Calculated properties

Measurements on unstrained NaMnO2 (C2/m) find a volume of 10.70 Å³/atom (diffraction). Calculations on monoclinic sodium manganese dioxide (space group P2/c) (-1.5% strain applied along the [001] axis) with PBEsol yield a cell volume per atom of 10.5 Å^3/atom.
With r²SCAN, we obtain for trigonal In3B3As4Sb2 (space group P3m1) a formation enthalpy of 0.25 eV/atom.